First-principles data

* KLiTe [P-6m2]: PBEsol (remark: without LO-TO splitting) highest Γ-point phonon frequency 357 1/cm
* wurtzite boron monophosphide [P63mc], -3.6% [0001] uniaxial strain: r2SCAN (remark: without LO-TO splitting) highest Γ-point phonon frequency 862 1/cm; vs experiment: unstrained BP (zinc blende, F-43m): highest zone-centre phonon 794 cm⁻¹ (300 K, Raman scattering)
* CsCl-type CoSi [Pm-3m], +1% uniaxial strain along [001]: PBEsol (remark: without LO-TO splitting) highest Γ-point phonon frequency 289 1/cm; vs experiment: unstrained CoSi (B20 cubic, P213): highest zone-centre phonon 423.4 cm⁻¹ (single crystal, 40 K, inelastic neutron scattering)
* BePbSn2Te4 [P2/m]: PBEsol (remark: without LO-TO splitting) highest Γ-point phonon frequency 176 1/cm
* PdCu4 [I4/m]: r2SCAN (remark: without LO-TO splitting) highest Γ-point phonon frequency 226 1/cm
* Be2Mg2Se3Te [R3m]: PET-MAD-S 1.6 (machine-learned potential) (remark: without LO-TO splitting) highest Γ-point phonon frequency 552 1/cm
* RaCd2As2 [P-3m1]: PBEsol (remark: without LO-TO splitting) highest Γ-point phonon frequency 162 1/cm
* Ga4N3As [P3m1]: r2SCAN (remark: without LO-TO splitting) highest Γ-point phonon frequency 648 1/cm